r2SCAN run on hexagonal Tl3SbO4 [P63] finished: average electron effective mass = 0.50 m₀
r2SCAN run on ScRh4In3 [Im-3m] finished: net spin moment = 0.00 Bohr magnetons per atom
r2SCAN run on rhombohedral AgSbO3 [R-3c] finished: volume per atom = 11.9 A^3/atom [lab value: AgSbO3 (Fd-3m): volume 13.44 Å³/atom (298 K, diffraction)]
r2SCAN+rVV10 run on Ba3CN3 [P63/m] finished: volume per atom = 21.2 A^3/atom
r2SCAN run on pyrite-type RhTe2 finished: ħω_p (minimum over directions) = 4.01 eV, maximum plasma frequency over all directions = 4.01 eV, RMS Fermi velocity v_F,rms = 4.72 10⁵ m/s, resistivity–mean free path product = 15.2 10⁻¹⁶ Ω m², (ρλ)_min (best transport axis) = 15.2 10⁻¹⁶ Ω m², (ρλ)_max (worst axis) = 15.2 10⁻¹⁶ Ω m²
r2SCAN+rVV10 run on trigonal BaCd3Te4 [P3121] finished: formation energy from the elements = -0.85 eV/atom
r2SCAN+rVV10 run on trigonal Li2CrCl6 [P312] finished: formation energy from the elements = -1.59 eV/atom
r2SCAN+rVV10 run on triclinic AgCdScI6 [P1] finished: net spin moment = 0.00 Bohr magnetons per atom
r2SCAN+rVV10 run on TlSnBr2F [Imm2] finished: formation energy from the elements = -1.34 eV/atom
HSE06 run on monoclinic TlBiO2 [Pm] finished: net spin moment = 0.00 Bohr magnetons per atom
r2SCAN, for the best-conducting or the mean polarisation run on SrRu2Ge2 [I4/mmm] (remark: above a zero of ε1 at 0.39 eV that is too damped to count) finished: energy of the first plasmon for the polarisation of highest conductivity or averaged over polarisations = 15.41 eV
PBEsol run on trigonal SnTe2 [P-3m1] finished: formation energy from the elements = -0.13 eV/atom
r2SCAN run on orthorhombic CoIrB2 [Pmc21] finished: density = 12.70 g/cm^3, energy above the lowest-energy combination of other phases = 103 meV/atom, cohesive energy per atom = 6.23 eV/atom, N(E_F) = 0.20 per eV per atom
linear response in r2SCAN run on rhombohedral LiAgB2 [R3m] finished: r2SCAN electron-phonon coupling strength = 0.85
vdW-DF-cx run on tetragonal ordered Sr0.5Ca0.5CuO2 [I4/mmm] finished: net spin moment = 0.00 Bohr magnetons per atom
r2SCAN run on Cr3NiH4 [P4/mmm] finished: max. atomic moment = 2.38 μB, magnetization = 0.00 T, magnitude of the spin polarisation of the Fermi-level density of states = 0.0 %, energy of the lowest non-ferromagnetic order relative to the ferromagnetic state = -108 meV per magnetic atom